When VNiSi (F-43m, No. 216) is calculated with rSCAN, the DOS near E<sub>F</sub> (about ±0.2 eV) is 1.140 states/eV per atom, the Fermi velocity averaged over the Fermi surface is 1.467 10⁵ m/s, the spin polarization P close to the Fermi level is 94.80 % and the maximum atom-resolved spin moment is 0.907 μB. When NbTaSiGe (Pmm2, No. 25) (under 10 GPa) is calculated with GGA-PBEsol, the DOS near E<sub>F</sub> (about ±0.2 eV) is 0.355 states/eV per atom. We ran GGA-PBEsol on GaSn3 (Fm-3m) (at 1.5 GPa) and found that its DOS near E<sub>F</sub> (about ±0.2 eV) is 0.574 states/eV per atom. When CuZr (Cm, No. 8) (ε<sub>biax</sub> = +3% in the (010) plane, all other strains zero) is calculated with GGA-PBE, the DOS near E<sub>F</sub> (about ±0.2 eV) is 1.100 states/eV per atom, the energy relative to the unstrained structure is 23.51 meV/atom and the average in-plane stress (σ<sub>xx</sub> + σ<sub>yy</sub>)/2 (tensile > 0) is 6.609 GPa. We ran WC on FePtNi2 (Pmmm) (+1.6% biaxial strain in the (001) plane, other dimensions held) and found that its DOS near E<sub>F</sub> (about ±0.2 eV) is 1.109 states/eV per atom, its Fermi velocity averaged over the Fermi surface is 2.592 10⁵ m/s, its spin polarization P close to the Fermi level is -58.24 % and its maximum atom-resolved spin moment is 2.837 μB. We ran GGA-PBEsol on LaFeNi<sub>4</sub> (P-6m2, No. 187) (ε<sub>biax</sub> = +2.25% in the (0001) plane, all other strains zero) and found that its DOS near E<sub>F</sub> (about ±0.2 eV) is 1.021 states/eV per atom, its spin polarization P close to the Fermi level is -56.22 %, its maximum atom-resolved spin moment is 2.601 μB, its energy relative to the unstrained structure is 11.79 meV/atom and its average in-plane stress (σ<sub>xx</sub> + σ<sub>yy</sub>)/2 (tensile > 0) is 6.190 GPa. Experimentally, unstrained LaFeNi4 (alloy, P6/mmm) has an ordered moment of 2.11 μB (for Fe, 20 K, neutron powder diffraction). When PdAu<sub>2</sub>Cu (P3m1, No. 156) (under 8 GPa) is calculated with LDA, the DOS near E<sub>F</sub> (about ±0.2 eV) is 0.401 states/eV per atom. We ran rSCAN on Cu<sub>3</sub>PdN (Pm-3m, No. 221) (+3% (110) biaxial strain) and found that its DOS near E<sub>F</sub> (about ±0.2 eV) is 0.098 states/eV per atom.